DFT results

1. Cr2Sr2O7 [P-1, no. 2]: HSE06 calculated VBM–CBM gap 2.22 eV
2. MnAgS2 [Cm, no. 8]: r2SCAN mean atomic volume 18.7 Å^3/atom
3. PbHf2C MAX phase: r2SCAN L* value 76, CIE a* 0.00, CIELAB b* (+ yellow, − blue) -1, chroma (C*ab) 1
4. MoWV2C3 [Cm, no. 8]: r2SCAN avg. Bader charge (V) 1.44 e, avg. Bader charge (W) 1.07 e, avg. Bader charge (Mo) 0.97 e, avg. Bader charge (C) -1.64 e
5. Na2H2Te [C2/c, no. 15]: r2SCAN CBM effective mass 0.36 m_0
6. MgSO4 [I-4]: r2SCAN mean atomic volume 17.0 Å^3/atom; vs experimental value: MgSO4 (Pnma): volume = 11.35 Å³/atom (293 K, diffraction)
7. Ga3AsTe3 [Pmn21, no. 31]: r2SCAN+rVV10 Bader volume averaged over Ga sites 17.7 Å³, Bader volume averaged over As sites 29.5 Å³, Bader volume averaged over Te sites 38.9 Å³
8. Cs2RbMoBr6 [Fm-3m]: r2SCAN+U+rVV10 net magnetic moment μ 0.00 μB/atom
9. AlHgRbF6 [P312, no. 149]: r2SCAN shifted to the HSE06 gap direct-transition absorption onset at α = 1 × 10⁴ cm⁻¹ 5.71 eV, calculated absorption onset energy minus bandgap 0.43 eV, direct-transition absorption onset at α = 10 × 10⁴ cm⁻¹ 6.68 eV, absorption coefficient at 589 nm from direct transitions 0.00 per μm, ideal PCE at 0.5 μm absorber thickness (direct transitions only) 0.0 %
10. La3Ir2Sn7 [Cmmm]: r2SCAN avg. Bader charge (La) 1.47 e, avg. Bader charge (Ir) -1.49 e, avg. Bader charge (Sn) -0.21 e
11. tetragonal SiS2: HSE06 calculated VBM–CBM gap 4.20 eV
12. IrNiZn2O6 [P21/c, no. 14]: r2SCAN+U electron DOS effective mass 4.5 m_0, 300 K effective density of conduction-band states NC 2.4e+20 cm⁻³, ΔE to next CB (same spin) 0.03 eV, hole effective mass 4.2 m_0, hole DOS effective mass 8.6 m_0, valence band effective density of states Nv at 300 K 6.4e+20 cm⁻³
13. Al3Pt2Ru [P4/mmm, no. 123]: r2SCAN avg. Bader charge (Ru) -2.22 e, avg. Bader charge (Pt) -2.11 e, avg. Bader charge (Al) 2.14 e
14. TiAsTe [Immm, no. 71]: r2SCAN bulk modulus B 87 GPa
15. Cr2Zn2O7 [Cm, no. 8]: r2SCAN+U electron DOS effective mass 3.3 m_0, 300 K effective density of conduction-band states NC 1.5e+20 cm⁻³, ΔE to next CB (same spin) 0.05 eV, energy separation to the opposite-spin conduction band minimum 0.19 eV, hole effective mass 2.5 m_0, hole DOS effective mass 2.0 m_0
16. K2UNpS6 [P21/c]: r2SCAN+rVV10 shifted to the HSE06 gap refractive index extrapolated to infinite wavelength 2.84, high-frequency dielectric constant 8.06, n at 589 nm 2.80, Δn (long-wavelength limit) 0.029, birefringence at 589 nm 0.174, direct-transition absorption onset at α = 1 × 10⁴ cm⁻¹ 1.56 eV